PBE gives monoclinic MoCrTa2P4 (Pm, no. 6) (remark: doubtful) a density of states within about 0.2 eV of the Fermi energy of 0.546 states/eV per atom.
PET-OMat-S (machine-learned potential) gives tetragonal PtOsMn6N2 (P4/mmm, no. 123) an elastic stiffness coefficient c44 of 75.18 GPa, a Poisson's ratio (Voigt–Reuss–Hill average) of 0.250, a longitudinal sound speed in the polycrystalline material of 4.685 km s⁻¹, a polycrystalline transverse sound velocity of 2.703 km s⁻¹ and a Debye temperature (elastic) of 395.6 K.
r2SCAN gives orthorhombic Al2In2AsSb3 (Pmm2, no. 25) an average volume per atom of 30 Å³ per atom.
PBE gives tetragonal GaAlAg2S4 (I-4, no. 82) a formation enthalpy of -0.6 eV per atom.
GFN1-xTB (tight binding) gives 8H-SiC (-1.5% (10-10) biaxial strain) a reciprocal of the direction-averaged inverse hole effective mass of 0.837 m₀, a strain energy Es of 7.328 meV atom⁻¹ and a half-trace of the in-plane stress tensor (compression negative) of -7.056 GPa. Experimentally, unstrained SiC (4H, P63mc) has a hole mass of 1 m_e (density-of-states).
PBEsol gives rhombohedral Au3AgO2 (R-3m, no. 166) a K0 of 77 GPa.
LDA gives hexagonal B2NP (P-6m2, no. 187) an elastic stiffness coefficient c33 of 34.35 GPa and an elastic stiffness coefficient c44 of 12.09 GPa.
PBE gives monoclinic Ga2PAs (Cm, no. 8) a modulus of rigidity (Hill average) of 45.82 GPa, a Hill-averaged Young's modulus of 112.4 GPa, a Poisson's ratio (Voigt–Reuss–Hill average) of 0.227, an empirical-model Hv of 6.918 GPa and a longitudinal sound speed in the polycrystalline material of 5.318 km s⁻¹.
PBE predicts that orthorhombic ZnCuCe (Imm2, no. 44) has a formation enthalpy of -0.2 eV per atom.
PBEsol predicts that HfSe2 (I-42d) has a calculated direct band gap of 2.032 eV. In experiments on HfSe2 (1T, P-3m1), the smallest direct gap is 2.02 eV (reflectivity).
PBE predicts that hexagonal SnMgO2 (P-6m2, no. 187) has a formation enthalpy of -1.5 eV per atom.
r2SCAN predicts that monoclinic PdZrTe2S2 (P2/m, no. 10) has an average distance from the Zr site to its 6 nearest neighbors of 2.804 angstrom.
TPSS gives rhombohedral GeSi6 (R3m, no. 160) an electron effective mass of 0.26 m₀.
PBE+U gives GdPr2Ni9 (R-3m) an average volume per atom of 15 Å³ per atom.
PBEsol gives rhombohedral GaBP2 (R3m, no. 160) (-1.5% (0001) biaxial strain) (remark: without LO-TO splitting) a top zone-centre optical mode of 723 cm^-1.
PBE gives monoclinic SnBi2ZnO6 (Cm, no. 8) an electron effective mass of 0.53 m₀.
r2SCAN gives tetragonal Hf2PbBaO6 (P4/mmm, no. 123) (remark: doubtful) a reciprocal of the direction-averaged inverse hole effective mass of 1.553 m₀.
MACE-MPA-0 (machine-learned potential) gives hexagonal SiO2 (P6222, no. 180) a ΔE relative to I4/mmm of 3.00 meV atom⁻¹.
PBE gives orthorhombic WAl (Cmm2, no. 35) a density of states within about 0.2 eV of the Fermi energy of 0.498 states/eV per atom.
PBEsol predicts that rhombohedral Al4PAs3 (R3m, no. 160) (+3% (0001) biaxial strain) (remark: without LO-TO splitting) has a top zone-centre optical mode of 422 cm^-1.
PET-MAD-S 1.6 (machine-learned potential) predicts that trigonal Si2GeSn (P3m1, no. 156) (remark: without LO-TO splitting) has a top zone-centre optical mode of 447 cm^-1.
PBE gives Ti2VCo3Si3 (Amm2) a formation enthalpy of -0.7 eV per atom.
PBE gives Ti3C2Ge (P63/mmc) a density of states within about 0.4 eV of the Fermi energy of 0.316 states/eV per atom.
HSE06@PBE predicts that tetragonal InAgSr2O4 (P4/mmm, no. 123) has a calculated VBM–CBM gap of 2.4 eV.